First-principles data

- SnO2 (tin dioxide) (No. 154): PET-OMAD-S (machine-learned potential) volume 16.5 Å3/atom; vs expt.: SnO2 (P42/mnm): volume = 11.91 Å³/atom (diffraction)
- LuFe2Co2Pb2 (Pnnm): DFT-PBE total magnetic moment per atom 0.97 μB per atom
- Mn4GeS8 (No. 216): DFT (r2SCAN) density of states within about 0.4 eV of the Fermi energy 0.523 states/eV per atom, spin polarisation near the Fermi level -4.12 %, maximum site-projected spin moment 3.108 Bohr magnetons
- niobium iron germanide NbFe6Ge6 (No. 191), non-spin-polarized: revPBE (remark: doubtful) density of states within about 0.4 eV of the Fermi energy 1.474 states/eV per atom
- NaLiClBr (No. 160): DFT-PBE electron band mass 0.39 m_e
- hafnium niobium oxide Hf3NbO8 (No. 121), uniaxial strain ε = -0.5% along [001]: DFT-PBE (remark: doubtful: the average over energy may be far from the value at the Fermi level itself, and can even change the other way) density of states within about 0.4 eV of the Fermi energy 0.340 states/eV per atom
- Cu2SbBr (No. 156): r2SCAN+rVV10 (remark: doubtful) average electron speed at the Fermi level 8.263 10⁵ m/s
- Mg2Hg3O5 (Imm2): DFT-PBEsol heat of formation -1.21 eV atom⁻¹
- ordered MnS0.5Se0.5 (No. 156), ε_biax = +0.8% in the (10-10) plane: DFT-PBEsol (remark: not the ground state; doubtful) density of states within about 0.2 eV of the Fermi energy 0.418 states/eV per atom, spin polarisation near the Fermi level -40.32 %
- magnesium cadmium zinc sulfide Mg2CdZnS4 (No. 6): PET-OMat-S (machine-learned potential) volume 23.1 Å3/atom
- C (Ia-3): DFT-PBEsol volume 5.5 Å3/atom; vs expt.: C (Fd-3m): volume = 5.67 Å³/atom (323 K, diffraction)
- Li2TaNbO6 (R-3): DFT-PBEsol (remark: doubtful: it includes the strain energy of another functional's geometry) heat of formation -2.66 eV atom⁻¹
- Li2Fe3TeO8 (No. 186), ε_biax = +2.25% in the (0001) plane: DFT-PBE εzz (z normal to the (0001) plane) -1.500 %
- PbSiGe2 (No. 156), at a pressure of 6 GPa: PW91 density of states at the Fermi level 0.212 states/eV per atom, average electron speed at the Fermi level 4.594 10⁵ m/s
- LiBSe2 (Cm): AM05 (remark: doubtful: it relaxed to a cell whose proportions differ from the given one's by over 8%) heat of formation -0.37 eV atom⁻¹
- trigonal GST: rVV10 (remark: without LO-TO splitting) top zone-centre optical mode 158 1/cm; vs expt.: Ge2Sb2Te5 (alloy, P-3m1): highest zone-centre phonon = 173.4 cm⁻¹ (Raman scattering at 633 nm)
- SnGeSSe, sheet, in-plane εxx = εyy = +1%: LAK (remark: doubtful) ionisation energy 4.80 eV
- TeSe2 (P43212), +2% biaxial strain in the (110) plane: DFT-PBEsol electron band mass 0.25 m_e
- ordered Si0.25Ge0.75 (No. 12): DFT-PBEsol ⟨d⟩ from the Si site to its 4 NNs 2.406 Å
- calcium magnesium chromium oxide Ca3MgCrO6 (No. 15): PBE+U unit-cell edge length a 8.828 Å, lattice parameter b 9.225 Å, unit cell dimension c 6.476 Å, β angle of the conventional unit cell 93.30 degrees
- praseodymium titanium aluminum oxide Pr2TiAlO6 (No. 148), uniaxial strain ε = +1% along [0001]: SevenNet-l3i5 (machine-learned potential) strain energy Es 0.693 meV per atom, uniaxial stress (tension positive) 1.866 GPa
- scandium yttrium gallium nitride Sc3YGa2N6 (No. 8): DFT-PBEsol heat of formation -1.33 eV atom⁻¹
- ruthenium nickel silicide RuNiSi4 (No. 166), at a pressure of 7.5 GPa: DFT-PBEsol density of states within about 0.2 eV of the Fermi energy 0.328 states/eV per atom
- hcp iron (No. 194): EAM (force field) lowest Γ-point phonon frequency excluding acoustic modes (imaginary reported as negative) 99.52 1/cm